Calculated properties

We ran r2SCAN on rhombohedral TiNb₂Ru₄Al intermetallic (R-3m) (+1% biaxial strain parallel to (0001)) and found that its lattice parameter along the a axis is 4.411 angstrom, its c is 21.34 angstrom, its theoretical density is 9.210 g/cc, its nearest-neighbor distance averaged over all atoms is 2.654 angstrom, its minimum first-shell coordination distance d_min of Al is 2.670 angstrom and its maximum first-shell Al–neighbour separation r_max is 2.701 angstrom. When orthorhombic copper chromium oxide CuCrO₄ (Cmcm) ([100] axis strained uniaxially by +1.6%) is calculated with r2SCAN (remark: doubtful: this method may have relaxed the cell to another structure than the given one), the lattice parameter along the a axis is 5.597 angstrom, the unit-cell edge length b is 8.019 angstrom, the c is 6.232 angstrom and the theoretical density is 4.264 g/cc. In experiments on CuCrO4 (CrVO4 structure type, orthorhombic, Cmcm), a = 5.439, b = 8.972, c = 5.89 Å (300 K, Cmcm setting, x-ray powder diffraction, on the paper's own axes). When cubic Co₂FeAl intermetallic (Fm-3m) is calculated with PBEsol, the lattice parameter along the a axis is 5.642 angstrom, the theoretical density is 7.422 g/cc and the nearest-neighbor distance averaged over all atoms is 2.443 angstrom. When Co2FeAl (Fm-3m) is measured, a = 5.731 Å (polycrystal, XRD). When trigonal iridium silicide Ir₃Si₂ (P-3m1) (+1% biaxial strain parallel to (0001)) is calculated with r2SCAN, the lattice parameter along the a axis is 4.025 angstrom, the c is 5.086 angstrom, the theoretical density is 14.73 g/cc, the nearest-neighbor distance averaged over all atoms is 2.434 angstrom, the minimum first-shell coordination distance d_min of Si is 2.407 angstrom and the maximum first-shell Si–neighbour separation r_max is 2.677 angstrom. Experiment gives unstrained Ir3Si2 (hexagonal, P63/mmc) a density of 15.22 g/cm³. We ran r2SCAN on Y2Cu2Te (P-6m2) and found that its lattice parameter along the a axis is 4.124 angstrom, its c is 7.873 angstrom, its theoretical density is 6.194 g/cc and its nearest-neighbor distance averaged over all atoms is 2.790 angstrom. We ran PBEsol on hexagonal iron palladium sulfide FePdS₂ (P-6m2) (external pressure of 16 GPa) and found that its lattice parameter along the a axis is 2.906 angstrom, its theoretical density is 7.146 g/cc, its minimum first-shell coordination distance d_min of Pd is 2.210 angstrom, its maximum first-shell Pd–neighbour separation r_max is 2.210 angstrom and its relative volume change is -10.48 %. We ran r2SCAN+D3(BJ) on triclinic C₃H₆Cl₆Si₃ (P-1) (external pressure of 1 GPa) and found that its lattice parameter along the a axis is 6.073 angstrom, its unit-cell edge length b is 7.893 angstrom, its c is 12.27 angstrom, its theoretical density is 2.028 g/cc, its nearest-neighbor distance averaged over all atoms is 1.538 angstrom and its minimum first-shell coordination distance d_min of Si is 1.846 angstrom. In the lab, C3H6Cl6Si3 (P-1) shows a = 6.269, b = 8.241, c = 12.869 Å (single crystal, 293 K, single-crystal X-ray diffraction, on the paper's own axes). We ran PBEsol on cubic manganese nitride Mn₄N (Pm-3m) ([111] axis strained uniaxially by +1.6%) (remark: doubtful) and found that its lattice parameter along the a axis is 3.699 angstrom, its theoretical density is 7.673 g/cc, its nearest-neighbor distance averaged over all atoms is 1.999 angstrom, its minimum first-shell coordination distance d_min of Mn is 1.849 angstrom, its maximum first-shell Mn–neighbour separation r_max is 2.633 angstrom and its mean lateral strain ε_lat is -0.416 %. Experimentally, unstrained Mn4N (Pm-3m) has a density of 6.789 g/cm³ (X-ray density). Experimentally, unstrained Mn4N (ε, face-centered cubic, Pm-3m) has a = 3.86 Å. When hexagonal Hf₄InC₂Sb (P-6m2) (external pressure of 2.5 GPa) is calculated with r2SCAN, the lattice parameter along the a axis is 3.335 angstrom, the c is 14.21 angstrom, the theoretical density is 11.82 g/cc, the nearest-neighbor distance averaged over all atoms is 2.462 angstrom, the minimum first-shell coordination distance d_min of Sb is 2.970 angstrom and the maximum first-shell Sb–neighbour separation r_max is 3.335 angstrom. When triclinic CaAg₂PbSSe₃ (P1) (external pressure of 1.5 GPa) is calculated with PBEsol, the lattice parameter along the a axis is 5.844 angstrom, the unit-cell edge length b is 6.157 angstrom, the c is 6.155 angstrom, the theoretical density is 6.471 g/cc, the nearest-neighbor distance averaged over all atoms is 2.570 angstrom and the minimum first-shell coordination distance d_min of Se is 2.530 angstrom. When YHf4Mn5 (P4/mmm) is calculated with PBEsol, the lattice parameter along the a axis is 3.172 angstrom, the c is 16.00 angstrom, the theoretical density is 11.11 g/cc and the nearest-neighbor distance averaged over all atoms is 2.723 angstrom. When orthorhombic ruthenium aluminum phosphide Ru₆Al₅P (Immm) is calculated with r2SCAN, the lattice parameter along the a axis is 4.181 angstrom, the unit-cell edge length b is 5.941 angstrom, the c is 12.55 angstrom, the theoretical density is 8.226 g/cc and the nearest-neighbor distance averaged over all atoms is 2.515 angstrom. When CaBi2ZrO6 (R3) is calculated with HSE06, the lattice parameter along the a axis is 5.931 angstrom, the c is 15.02 angstrom, the theoretical density is 7.023 g/cc and the nearest-neighbor distance averaged over all atoms is 2.147 angstrom. When montroydite (HgO) (Pnma) (-2.4% biaxial strain parallel to (010)) is calculated with HSE06+D3, the lattice parameter along the a axis is 6.492 angstrom, the unit-cell edge length b is 5.860 angstrom, the c is 3.537 angstrom, the theoretical density is 10.69 g/cc, the nearest-neighbor distance averaged over all atoms is 2.026 angstrom and the minimum first-shell coordination distance d_min of Hg is 2.026 angstrom. Experimentally, HgO (Pnma) has a = 6.612, b = 5.52, c = 3.521 Å (on the paper's own axes). Experimentally, unstrained HgO (montroydite, orthorhombic, Pnma) has a density of 11.14 g/cm³. When tetragonal Ti₂Nb₂WRu₃ intermetallic (P4mm) (17% unlike-species pairs, P4mm ordering) is calculated with r2SCAN, the lattice parameter along the a axis is 3.131 angstrom, the c is 12.60 angstrom, the theoretical density is 10.33 g/cc and the nearest-neighbor distance averaged over all atoms is 2.699 angstrom. We ran r2SCAN on tetragonal Ba₂Sr₂SiGe (P-4m2) and found that its lattice parameter along the a axis is 5.551 angstrom, its c is 7.849 angstrom, its theoretical density is 3.780 g/cc and its nearest-neighbor distance averaged over all atoms is 3.393 angstrom. We ran PBEsol on tetragonal barium titanium phosphide BaTiP₂ (P4/nmm) and found that its lattice parameter along the a axis is 4.683 angstrom, its c is 8.966 angstrom, its theoretical density is 4.174 g/cc and its nearest-neighbor distance averaged over all atoms is 2.541 angstrom. When triclinic C₄Br₄S₃ (P-1) (-0.75% biaxial strain parallel to (010)) is calculated with HSE06+D3, the lattice parameter along the a axis is 8.076 angstrom, the unit-cell edge length b is 8.343 angstrom, the c is 9.079 angstrom, the theoretical density is 2.822 g/cc, the nearest-neighbor distance averaged over all atoms is 1.706 angstrom and the minimum first-shell coordination distance d_min of Br is 1.848 angstrom. When hexagonal tungsten niobium sulfide WNb₂S₆ (P-6m2) (external pressure of 0.5 GPa) is calculated with r2SCAN+D3(BJ), the lattice parameter along the a axis is 3.269 angstrom, the c is 18.55 angstrom, the theoretical density is 5.436 g/cc, the nearest-neighbor distance averaged over all atoms is 2.444 angstrom, the minimum first-shell coordination distance d_min of S is 2.426 angstrom and the maximum first-shell S–neighbour separation r_max is 2.458 angstrom. When monoclinic TiNiCu₂ intermetallic (P2₁/m) (-0.5% biaxial strain parallel to (001)) is calculated with r2SCAN, the lattice parameter along the a axis is 5.075 angstrom, the unit-cell edge length b is 3.750 angstrom, the c is 5.573 angstrom, the theoretical density is 7.887 g/cc, the nearest-neighbor distance averaged over all atoms is 2.456 angstrom and the minimum first-shell coordination distance d_min of Ni is 2.410 angstrom. When rhombohedral zinc indium selenide ZnIn₂Se₄ (R3m) (+1% biaxial strain parallel to (0001)) is calculated with HSE06+D3, the lattice parameter along the a axis is 4.084 angstrom, the c is 38.70 angstrom, the theoretical density is 5.444 g/cc, the nearest-neighbor distance averaged over all atoms is 2.569 angstrom, the minimum first-shell coordination distance d_min of Se is 2.432 angstrom and the maximum first-shell Se–neighbour separation r_max is 2.837 angstrom. As measured, unstrained ZnIn2Se4 (defect chalcopyrite, I-4) has a density of 5.36 g/cm³ (298 K). When HfTi7O16 (P1) (-1% uniaxial strain along [001]) is calculated with r2SCAN, the lattice parameter along the a axis is 5.213 angstrom, the unit-cell edge length b is 5.513 angstrom, the c is 9.188 angstrom, the theoretical density is 4.840 g/cc, the nearest-neighbor distance averaged over all atoms is 1.897 angstrom and the minimum first-shell coordination distance d_min of Ti is 1.852 angstrom. We ran HSE06+D3 on monoclinic SnGe₂SSe₅ (Cm) (+2.4% biaxial strain parallel to (001)) and found that its lattice parameter along the a axis is 6.445 angstrom, its unit-cell edge length b is 11.13 angstrom, its c is 6.174 angstrom, its theoretical density is 5.180 g/cc, its nearest-neighbor distance averaged over all atoms is 2.530 angstrom and its minimum first-shell coordination distance d_min of Se is 2.551 angstrom. When cubic MnCo₇ intermetallic (Fm-3m) (external pressure of 9 GPa) is calculated with PBEsol, the lattice parameter along the a axis is 6.835 angstrom, the theoretical density is 9.723 g/cc, the nearest-neighbor distance averaged over all atoms is 2.417 angstrom, the minimum first-shell coordination distance d_min of Mn is 2.417 angstrom, the maximum first-shell Mn–neighbour separation r_max is 2.417 angstrom and the relative volume change is -3.820 %. When cubic cesium indium bismuth bromide Cs₂InBiBr₆ (Fm-3m) is calculated with HSE06, the lattice parameter along the a axis is 11.90 angstrom, the theoretical density is 4.208 g/cc, the nearest-neighbor distance averaged over all atoms is 3.153 angstrom, the minimum first-shell coordination distance d_min of Bi is 2.859 angstrom and the maximum first-shell Bi–neighbour separation r_max is 2.859 angstrom. We ran r2SCAN on orthorhombic zirconium titanium platinum silicide Zr₂TiPt₄Si₄ (Immm) ([010] axis strained uniaxially by +1.2%) and found that its lattice parameter along the a axis is 4.009 angstrom, its unit-cell edge length b is 6.855 angstrom, its c is 12.90 angstrom, its theoretical density is 10.52 g/cc, its nearest-neighbor distance averaged over all atoms is 2.499 angstrom and its minimum first-shell coordination distance d_min of Si is 2.356 angstrom. When In4Al2P5As (P3m1) is calculated with HSE06, the lattice parameter along the a axis is 4.090 angstrom, the c is 20.10 angstrom, the theoretical density is 4.237 g/cc, the nearest-neighbor distance averaged over all atoms is 2.475 angstrom, the minimum first-shell coordination distance d_min of In is 2.526 angstrom and the maximum first-shell In–neighbour separation r_max is 2.569 angstrom. When orthorhombic Ta₃Co₅ intermetallic (Cmmm) (external pressure of 4 GPa) is calculated with r2SCAN, the lattice parameter along the a axis is 6.812 angstrom, the unit-cell edge length b is 7.751 angstrom, the c is 3.853 angstrom, the theoretical density is 13.67 g/cc, the nearest-neighbor distance averaged over all atoms is 2.502 angstrom and the minimum first-shell coordination distance d_min of Ta is 2.456 angstrom. We ran r2SCAN on hexagonal calcium iridium oxide CaIrO₃ (P6₃22) (+0.5% biaxial strain parallel to (0001)) and found that its lattice parameter along the a axis is 5.508 angstrom, its c is 5.178 angstrom, its theoretical density is 6.842 g/cc, its nearest-neighbor distance averaged over all atoms is 2.094 angstrom, its minimum first-shell coordination distance d_min of Ca is 2.375 angstrom and its maximum first-shell Ca–neighbour separation r_max is 2.375 angstrom. When MoRuCo (P63/mmc) (+1.5% uniaxial strain along [1-100]) is calculated with r2SCAN, the lattice parameter along the a axis is 4.195 angstrom, the c is 5.214 angstrom, the theoretical density is 10.81 g/cc, the nearest-neighbor distance averaged over all atoms is 2.469 angstrom, the minimum first-shell coordination distance d_min of Ru is 2.607 angstrom and the maximum first-shell Ru–neighbour separation r_max is 2.766 angstrom. When Pb3SnSe2Te2 (P4/mmm) (-0.75% uniaxial strain along [110]) is calculated with r2SCAN, the lattice parameter along the a axis is 4.448 angstrom, the c is 12.72 angstrom, the theoretical density is 7.614 g/cc, the nearest-neighbor distance averaged over all atoms is 3.128 angstrom, the minimum first-shell coordination distance d_min of Te is 3.132 angstrom and the maximum first-shell Te–neighbour separation r_max is 3.190 angstrom. When rhombohedral Ti₂NbCo₆Ni₃ intermetallic (R3m) (+1% biaxial strain parallel to (11-20)) is calculated with r2SCAN, the lattice parameter along the a axis is 5.104 angstrom, the c is 18.62 angstrom, the theoretical density is 8.592 g/cc, the nearest-neighbor distance averaged over all atoms is 2.446 angstrom, the minimum first-shell coordination distance d_min of Ti is 2.491 angstrom and the maximum first-shell Ti–neighbour separation r_max is 2.627 angstrom.